DFT results

At the WC level, HgAg2SiSeTe3 [P1] shows a theoretical band gap of 0.35 eV.

At the mBEEF level, Nb16VTi [C2/m] shows a theoretical band gap of 0.00 eV.

According to DD-RSH-CAM, LaCuSe2 [P63/mmc] has a theoretical minimum direct band gap of 3.890 eV and an optical transition energy (median) of 7.167 eV.

In the lab, unstrained AlAsO4 (P3121) shows a volume of 13.61 Å³/atom (173 K, diffraction). According to PBEsol, AlAsO4 [C2221] (under biaxial strain of -1% in the (001) plane) has a V/N of 15.2 Å³ per atom.

According to r²SCAN, Cr5Ge3C [P63/mcm] (-1.2% uniaxial strain along [0001]) has a D(E) averaged from about 0.4 eV below to about 0.4 eV above EF of 0.655 states/eV per atom, a DOS spin polarization near EF of 22.77 % and a maximum atom-resolved spin moment of 2.223 μB.

According to MACE-MPA-0 (machine-learned potential), Pt4MoV [Pmmm] has a lowest optical-branch frequency at the BZ center (negative for an imaginary mode) of 70.54 1/cm.

According to r2SCAN+rVV10, Li2Si3O7 [Pbcm] (remark: doubtful) has an orientationally averaged effective hole mass (harmonic average) of 4.715 m_0.

At the LDA (VWN) level, Hf6IrCo [I4/mmm] shows a net magnetization of 0.04 μB/atom.

At the B3LYP level, Al6N2P3As [P3m1] (external pressure of 4 GPa) shows a theoretical band gap of 0.79 eV.

At the PBEsol level, MgPb3S2Se2 [R-3m] shows an E_f of -0.72 eV per atom.

At the SevenNet-l3i5 (machine-learned potential) level, Ru3Ni3Ge2Si2 [Cm] shows a V/N of 14.3 Å³ per atom.

According to rVV10, C10H16N2O3Se4 [C2/c] has a B0 of 12 GPa.

According to PET-MAD-S 1.6 (machine-learned potential), AgRh3La2 [R-3m] has an isotropic shear modulus μ (Hill approximation) of 23.83 GPa, a Young's modulus E in the Hill approximation of 66.87 GPa, a c11 of 170.6 GPa, a c12 of 74.71 GPa, a c13 of 103.2 GPa and a c33 of 134.5 GPa.

At the MACE-MPA-0 (machine-learned potential) level, ZnHg2Pb2Te5 [I-4m2] (remark: without LO-TO splitting) shows a maximum zone-center phonon frequency (no LO-TO splitting) of 137 1/cm.

At the r2SCAN+D3(BJ) level, Nb2WMoSe8 [Pmm2] shows a D(E) averaged from about 0.4 eV below to about 0.4 eV above EF of 0.396 states/eV per atom.

At the PET-OMat-S (machine-learned potential) level, Ag5NiRh4 [P3m1] shows an isotropic shear modulus μ (Hill approximation) of 49.71 GPa, a Young's modulus E in the Hill approximation of 133.3 GPa, a c11 of 238.8 GPa, a c12 of 116.3 GPa, a c13 of 82.31 GPa and a c33 of 221.8 GPa.